Calculated properties

PET-MAD-S 1.6 (machine-learned potential) gives monoclinic HfTi<sub>2</sub>C<sub>3</sub> (C2/m) (remark: without LO-TO splitting) a highest zone-center phonon frequency of 719 cm-1.
GW (G₀W₀@PBE) gives AlCl3 (C2/m) (at 1 GPa) a computed band gap of 7.7 eV.
DFT-PBE gives InGa3Al2N6 (Cm) a formation energy of -0.6 eV/atom.
WC predicts that orthorhombic TaCrN<sub>2</sub> (Imm2) has a density of states within about 0.2 eV of the Fermi level of 0.563 states/eV per atom and a mean Fermi velocity of 2.645 10⁵ m/s.
PBEsol+D3 gives cubic Na<sub>3</sub>SI (Pm-3m) (started as R32) an energy relative to the Pm-3m structure of -0.09 meV/atom.
DFT-PBE predicts that cubic InWO<sub>3</sub> (Pm-3m) (remark: doubtful) has a density of states within about 0.2 eV of the Fermi level of 0.239 states/eV per atom.
WC gives cubic Laves phase LaAl<sub>2</sub> (Fd-3m) a density of states within about 0.2 eV of the Fermi level of 0.640 states/eV per atom.
DFT-PBE gives hcp Sc (remark: without LO-TO splitting) a highest zone-center phonon frequency of 228 cm-1. In experiments on Sc (P63/mmc), the highest zone-centre phonon is 230.5 cm⁻¹ (inelastic neutron scattering).
DFT-PBEsol gives trigonal GePbC (P3m1) a volume of 19 Å³/atom.
DFT-PBE gives trigonal Ta<sub>2</sub>TiC<sub>3</sub> (P-3m1) a volume of 11 Å³/atom.
DFT-PBEsol gives WC-type NbN a lattice constant a of 2.935 Å, a lattice constant c of 2.857 Å, a density of 8.331 g/cm³ and a mean distance to the nearest neighbour of 2.216 Å. Experimentally, it has a = 2.95, c = 2.772 Å (WC type, N-deficient, NbN0.80-NbN0.90). Experimentally, NbN (cubic, Fm-3m) has a density of 8.31 g/cm³.
GFN1-xTB (tight binding) gives rhombohedral C (R-3m) (-0.5% uniaxial strain along [11-20]) (remark: without LO-TO splitting) a highest zone-center phonon frequency of 1530 cm-1. Experiment gives unstrained C (diamond, Fd-3m) a highest zone-centre phonon of 1332 cm⁻¹ (single crystal, Raman).
PET-OMat-S (machine-learned potential) predicts that t-Te has an elastic constant C44 of 23.36 GPa, a Poisson's ratio (Hill average) of 0.291, a longitudinal speed of sound in a polycrystal of 2.567 km/s, a transverse speed of sound in a polycrystal of 1.393 km/s and an elastic Debye temperature of 141.2 K. Experimentally, Te (P3221) has a C44 of 32.7 GPa (single crystal), a Poisson's ratio of 0.33 (hexagonal), a longitudinal speed of sound of 2610 m/s, or 2.61 km/s, a transverse speed of sound of 1.41 km/s (polycrystal, 98% dense, ultrasonic pulse-echo) and a Debye temperature of 153 K (low-temperature value).
BLYP+D3 predicts that rocksalt MgS (+3% biaxial strain in the (001) plane) has a volume of 19 Å³/atom. In experiments on unstrained MgS (Fm-3m), the volume is 17.61 Å³/atom (diffraction).
HSE06@PBE predicts that Mg4PdO6 (R-3c) has a computed band gap of 3.7 eV.
DFT-PBE gives tetragonal InAl<sub>2</sub>PAs<sub>2</sub> (I-4m2) a mean electron effective mass of 0.10 m_e.
DFT-PBE gives rhombohedral InGaAsSb (R3m) (+3.6% biaxial strain in the (0001) plane) a lowest optical phonon at the zone centre (negative if imaginary) of 41.10 cm⁻¹.
Tersoff (force field) gives hexagonal SiO<sub>2</sub> (P6<sub>2</sub>22) (-1.5% uniaxial strain along [1-100]) an energy relative to the unstrained cell of 0.848 meV/atom and a uniaxial stress, positive in tension of -1.246 GPa.
PBE+D3(BJ) gives Si5GeN8 (Cc) (+4.5% shear strain between [001] and [010]) a mean electron effective mass of 0.57 m_e.
GFN1-xTB (tight binding) predicts that rhombohedral GeSi<sub>6</sub> (R3m) (-1% biaxial strain in the (0001) plane) has a volume of 22 Å³/atom.
optB88-vdW gives GeSi3C3Sn (R3m) (+1% uniaxial strain along [1-100]) a density of states within about 0.2 eV of the Fermi level of 0.128 states/eV per atom.
DFT (LDA) gives InAlO3 (Cm) (-3% biaxial strain in the (001) plane) a volume of 10 Å³/atom.
MACE-MPA-0 (machine-learned potential) predicts that tetragonal Sr<sub>2</sub>RuPbO<sub>6</sub> (P4/mmm) has a shear modulus (Hill average) of 59.88 GPa, a Young's modulus (Hill average) of 154.1 GPa, an elastic constant C11 of 227.9 GPa, an elastic constant C12 of 70.35 GPa, an elastic constant C13 of 69.66 GPa and an elastic constant C33 of 210.2 GPa.
SevenNet-l3i5 (machine-learned potential) predicts that orthorhombic RuIr<sub>2</sub>NbO<sub>8</sub> (Imm2) (remark: without LO-TO splitting) has a highest zone-center phonon frequency of 721 cm-1.
DFT-PBEsol predicts that tetragonal Ti<sub>2</sub>Ag (I4/mmm) (on the lattice of Zr2Ag) has a mean Fermi velocity of 3.157 10⁵ m/s.
HSEsol predicts that tetragonal BaSrHfZrO<sub>6</sub> (P4/nmm) has a computed band gap of 4.9 eV.
optB88-vdW predicts that trigonal Bi<sub>4</sub>P<sub>2</sub>Te<sub>5</sub>Se (P3m1) (+1% biaxial strain in the (10-10) plane) has a volume of 32 Å³/atom.
MACE-MPA-0 (machine-learned potential) gives orthorhombic TiTaC<sub>2</sub> (Pmmn) a volume of 11 Å³/atom.
DFT-r2SCAN predicts that trigonal AgAu<sub>2</sub>In<sub>3</sub> (P3m1) (remark: doubtful: it includes the strain energy of another functional's geometry) has a formation energy of 0.0 eV/atom.
DFT-PBE predicts that triclinic ordered Ge<sub>0.5</sub>Si<sub>0.5</sub>O<sub>2</sub> (P1) (C2 order with 25% unlike pairs) has an energy relative to the P21 order of -22.56 meV/atom.
DFT-PBE gives hexagonal NiCoIn (P6<sub>3</sub>/mmc) a net magnetic moment of 0.3 μB/atom.
WC predicts that rhombohedral Mg<sub>2</sub>TiSiO<sub>6</sub> (R3) has a computed band gap of 3.4 eV.